[PBEsol] BaTi2As2O (P4/mmm, tetragonal): density of states N(E) averaged over approximately E_F ± 0.4 eV = 0.601 states/eV per atom
[PET-MAD-S 1.6 (machine-learned potential)] Ni2B (I4/mcm), neutral H interstitial, 24-atom cell, B-rich: ΔE_f = 0.5 eV
[r²SCAN] rhenium tungsten molybdenum oxide ReWMo2O12 (I4mm, tetragonal): calculated energy gap = 0.0 eV
[PBEsol] GaAlNP (11-20) surface (P3m1, trigonal), 3.5 Å film: specific surface energy = 0.4 J/m²
[r²SCAN] CuPt-ordered InGaP2 (11-20) surface, 8.0 Å film: electron affinity χ = 3.9 eV
[PBEsol] SrCuSb (P63/mmc), Ge substituting for Sb, 1 in 8: density of states N(E) averaged over approximately E_F ± 0.4 eV = 0.154 states/eV per atom
[PBE] magnesium cadmium selenide MgCdSe2 (P3m1, trigonal), phosphorus-on-selenium substitution (next to 1 Cd and 3 Mg), 25% P (remark: doubtful): total magnetic moment per cell = 0.250 μ_B, highest spin moment of any atom = 0.095 μ_B
[LDA] GeBrI (P3m1, trigonal), 2D sheet, 1 layer: cleavage energy = 0.2 J/m²
[PBEsol] InAl4P3As2 (100) surface (Imm2, orthorhombic), 4.0 Å film: electron affinity χ = 3.8 eV
[PBE] hexagonal lanthanum oxide (0001) surface, 12.1 Å film: calculated smallest direct gap = 4.141 eV [observed: La2O3 (C-form, Ia-3): optical gap = 5.6 eV (film, onset of strong absorption, UV absorption edge)]
[HSE06@PBE] MoSeTe (P-3m1, trigonal), 2D sheet, 4 layers: electron affinity χ = 4.1 eV
[PBE] Ga4Sb3Bi (P-4m2, tetragonal), silicon-on-gallium substitution (next to 2 Bi and 2 Sb), 1 in 16: ΔE_sub = 0.8 eV
[GFN1-xTB (tight binding)] Cu2BrCl (Cm): volume per atom = 23 A^3/atom
[LDA] CrS2 (chromium disulfide) (I-42d, tetragonal), (110) face, 7.2 Å film (remark: doubtful: the cells may differ in a second way, such as a distortion that only some of them made, so their differences needn't come from the stated change): density of states N(E) averaged over approximately E_F ± 0.2 eV = 0.690 states/eV per atom, near-E_F spin polarization = 23.16 %, highest spin moment of any atom = 1.581 μ_B
[HSE06@PBE] zinc-blende ZnTe: calculated energy gap = 2.3 eV [observed: band gap = 2.26 eV (bulk)]
[HSE06@PBE] potassium magnesium chloride K2MgCl4 (I4/mmm, tetragonal), (100) face, 4.9 Å film: calculated smallest direct gap = 6.370 eV
[LDA] SnGeS4 (I41/a, tetragonal), 2D sheet, 2 layers: m_e* = 0.24 m₀
[SevenNet-0 (machine-learned potential)] La-Cu compound LaCu2 (P6/mmm, hexagonal): formation energy from the elements = -0.2 eV/atom
[PBEsol] Co-Ni-Al compound CoNiAl2 (P4/mmm, tetragonal), (110) face, 6.1 Å film: net spin moment = 0.0 μ_B/atom
[PET-OMAD-S (machine-learned potential)] wurtzite CdS (P63mc): volume per atom = 25 A^3/atom [observed: volume = 25.12 Å³/atom (diffraction)]
[GFN1-xTB (tight binding)] TaSi4C5 (P3m1, trigonal), boron-on-carbon substitution (site 3 of 5), 1 in 20: density of states N(E) averaged over approximately E_F ± 0.4 eV = 0.228 states/eV per atom
[PBEsol] Pb3S2Se (I4/mmm), (110) surface, 9.0 Å film: ionisation energy = 4.4 eV
[PBEsol] Ta6CN2 (P312, trigonal): density of states N(E) averaged over approximately E_F ± 0.4 eV = 0.312 states/eV per atom
[LDA] cobalt nickel silicide Co4NiSi10 (R-3m, rhombohedral): cell length a = 3.733 angstrom, unit-cell edge length c = 45.78 angstrom